First-principles data

Measurements on unstrained Ni3Al (cubic Cu3Au type (L1_2), Pm-3m) find an ordered moment of 0.075 μB (for Ni, magnetisation). According to GGA-PBEsol, γ′-Ni3Al [Pm-3m] (+2% biaxial strain in the (001) plane, other dimensions held) has an electronic density of states near the Fermi level (within about 0.2 eV) of 0.914 states/eV per atom, an average Fermi velocity of 2.334 10⁵ m/s, a spin polarization near the Fermi level of -42.14 %, a maximum spin magnetic moment on a single atom of 0.269 μB, an E_strain of 11.38 meV atom⁻¹ and a ⟨σ∥⟩ (tension positive) of 7.930 GPa.
At the r²SCAN level, a two-dimensional crystal of ZrSnSe₄ (zirconium tin selenide) (+0.5% biaxial strain in its plane) shows an electronic density of states near the Fermi level (within about 0.2 eV) of 0.123 states/eV per atom, an E_strain of 0.416 meV atom⁻¹ and an average in-plane stress (tensile positive) of 0.371 N/m.
According to GGA-PBEsol, orthorhombic Gd-Co-Ga compound GdCoGa₂ [#65] has an electronic density of states near the Fermi level (within about 0.2 eV) of 0.765 states/eV per atom, a spin polarization near the Fermi level of 2.19 % and a maximum spin magnetic moment on a single atom of 6.811 μB.
According to DFT-LDA, rhombohedral Mg-Cu-In compound Mg₃Cu₂In₂ [#166] has an electronic density of states near the Fermi level (within about 0.2 eV) of 0.293 states/eV per atom.
As measured, GaMn3 (I4/mmm) has an ordered moment of 3.29 μB (D0_22, for Mn, 2b site, total magnitude, tilted 21 deg from c-axis, neutron diffraction). At the r²SCAN level, tetragonal GaMn₃ (remark: not the ground state) shows an electronic density of states near the Fermi level (within about 0.2 eV) of 0.494 states/eV per atom, an average Fermi velocity of 2.783 10⁵ m/s, a spin polarization near the Fermi level of -36.72 % and a maximum spin magnetic moment on a single atom of 3.212 μB.
At the LAK level, rhombohedral Ru-Rh-Al compound Ru₂RhAl₄ [#166] shows an electronic density of states near the Fermi level (within about 0.2 eV) of 0.388 states/eV per atom.
According to r2SCAN+SOC, HfSc2Pt2Ag3 [Amm2] has an electronic density of states near the Fermi level (within about 0.2 eV) of 0.540 states/eV per atom.
According to HSE, cubic Cr-Ir compound CrIr₃ [#221] (+0.75% shear strain between [110] and [001]) has an electronic density of states near the Fermi level (within about 0.2 eV) of 0.516 states/eV per atom, a spin polarization near the Fermi level of 40.84 % and a maximum spin magnetic moment on a single atom of 2.914 μB.
Experimentally, AuSn (P63/mmc) has a Young's modulus of 87 GPa (nanoindentation). According to HSE, δ-AuSn [P63/mmc] has an electronic density of states near the Fermi level (within about 0.2 eV) of 0.304 states/eV per atom, an average Fermi velocity of 12.62 10⁵ m/s, a G_Hill of 22.07 GPa, a Hill-averaged Young's modulus of 60.77 GPa, an elastic stiffness constant C11 of 103.1 GPa and an elastic stiffness constant C12 of 78.25 GPa.
In experiments on unstrained Fe3Ge (Pm-3m), the ordered moment is 2.2 μB (for Fe, by magnetisation measurements). According to TPSS, L12 Fe₃Ge (+3% biaxial strain in the (001) plane) has an electronic density of states near the Fermi level (within about 0.2 eV) of 0.745 states/eV per atom, an average Fermi velocity of 2.889 10⁵ m/s, a spin polarization near the Fermi level of -21.41 % and a maximum spin magnetic moment on a single atom of 2.380 μB.
According to GAM, orthorhombic SnCd₄Se₂Te₃ [#44] (on the lattice of Pb4SnSe2Te3) has an electronic density of states near the Fermi level (within about 0.2 eV) of 0.145 states/eV per atom.
At the r²SCAN level, orthorhombic ordered Co₂TaSi₁.₅Ge₀.₅ [#38] shows an electronic density of states near the Fermi level (within about 0.2 eV) of 0.441 states/eV per atom.
At the HSE level, VZn5Ag2 [I4/mmm] (on the lattice of VAu5Ag2) shows an electronic density of states near the Fermi level (within about 0.2 eV) of 0.319 states/eV per atom, a spin polarization near the Fermi level of -28.38 % and a maximum spin magnetic moment on a single atom of 2.236 μB.
At the rMS-RPBEl level, tetragonal Ir-Au compound Ir₃Au [#139] shows an electronic density of states near the Fermi level (within about 0.2 eV) of 1.055 states/eV per atom.
According to MS-PBEl, MoRh8 [I4/mmm] has an electronic density of states near the Fermi level (within about 0.2 eV) of 0.920 states/eV per atom.
At the vdW-DF-cx level, trigonal Hf₃ScC₂S₂ [#156] shows an electronic density of states near the Fermi level (within about 0.2 eV) of 0.325 states/eV per atom.
According to GGA-PBEsol, monoclinic HfMo₃N₄ (hafnium molybdenum nitride) [#12] (-1% uniaxial strain along [001]) has an electronic density of states near the Fermi level (within about 0.2 eV) of 0.367 states/eV per atom, an E_strain of 1.436 meV atom⁻¹ and a longitudinal stress in uniaxial tension (+) or compression (−) of -4.246 GPa.
At the r²SCAN level, K2UBr6 [Fm-3m] (remark: doubtful) shows an electronic density of states near the Fermi level (within about 0.2 eV) of 0.915 states/eV per atom and a spin polarization near the Fermi level of 100 %.
At the GGA-PBEsol level, YZnAl [P63/mmc] (remark: doubtful: the average over energy may be far from the value at the Fermi level itself, and can even change the other way) shows an electronic density of states near the Fermi level (within about 0.2 eV) of 0.612 states/eV per atom.
At the WC level, cubic Au-Co compound Au₇Co [#225] (remark: not the ground state) shows an electronic density of states near the Fermi level (within about 0.2 eV) of 0.858 states/eV per atom, a spin polarization near the Fermi level of -60.98 % and a maximum spin magnetic moment on a single atom of 1.959 μB.
According to BEEF-vdW, Ti6Cd2C [Fm-3m] has an electronic density of states near the Fermi level (within about 0.2 eV) of 1.347 states/eV per atom, a spin polarization near the Fermi level of 22.84 % and a maximum spin magnetic moment on a single atom of 0.222 μB.
At the r2SCAN+rVV10 level, Ba2TiNbO6 [P4/mmm] (+1.12% shear strain between [100] and [001]) shows an electronic density of states near the Fermi level (within about 0.2 eV) of 0.212 states/eV per atom.
At the AM05 level, rhombohedral ordered Sn₀.₅Ge₁.₅C₃ [#160] shows an electronic density of states near the Fermi level (within about 0.2 eV) of 0.167 states/eV per atom.
At the r²SCAN level, monoclinic Pt-Pd-Ni compound Pt₂PdNi₃ [#10] shows an electronic density of states near the Fermi level (within about 0.2 eV) of 1.003 states/eV per atom, a spin polarization near the Fermi level of -62.92 % and a maximum spin magnetic moment on a single atom of 0.938 μB.
Experimentally, unstrained Fe3Ga (Fm-3m) has an ordered moment of 2.5 μB (for Fe). At the WC level, L12 Fe3Ga [Pm-3m] (-2.25% uniaxial strain along [111]) shows an electronic density of states near the Fermi level (within about 0.2 eV) of 0.599 states/eV per atom, an average Fermi velocity of 2.541 10⁵ m/s, a spin polarization near the Fermi level of 6.63 %, a maximum spin magnetic moment on a single atom of 2.232 μB, an E_MAE (easy axis > 0) of -0.018 meV atom⁻¹ and a magnetocrystalline anisotropy energy per unit volume (positive values favor an easy axis) of -0.248 MJ/m³.
According to r2SCAN+D3(BJ), tetragonal Sr-Ag-Au-Bi compound Sr₂AgAuBi₂ [#115] has an electronic density of states near the Fermi level (within about 0.2 eV) of 0.057 states/eV per atom.
According to DFT-LDA, rhombohedral Mg₂IrCuO₆ (magnesium iridium copper oxide) [#146] has an electronic density of states near the Fermi level (within about 0.2 eV) of 0.678 states/eV per atom.
At the LDA (VWN) level, Mo4W5 [C2/m] (-3% biaxial strain in the (001) plane) shows an electronic density of states near the Fermi level (within about 0.2 eV) of 0.551 states/eV per atom.
According to GGA-PBEsol, tetragonal PbSbNO₂ [#123] has an electronic density of states near the Fermi level (within about 0.2 eV) of 0.119 states/eV per atom.
At the BEEF-vdW level, tetragonal Mn-Co-Ga compound MnCo₂Ga₃ [#123] (at 4 GPa) shows an electronic density of states near the Fermi level (within about 0.2 eV) of 0.417 states/eV per atom, a spin polarization near the Fermi level of -5.35 % and a maximum spin magnetic moment on a single atom of 2.297 μB.
At the HISS level, TaHf6 [I4/mmm] (remark: doubtful) shows an electronic density of states near the Fermi level (within about 0.2 eV) of 0.984 states/eV per atom.
At the BEEF-vdW level, orthorhombic AlGa₂NiRu₂Ti₃ [#38] shows an electronic density of states near the Fermi level (within about 0.2 eV) of 0.723 states/eV per atom.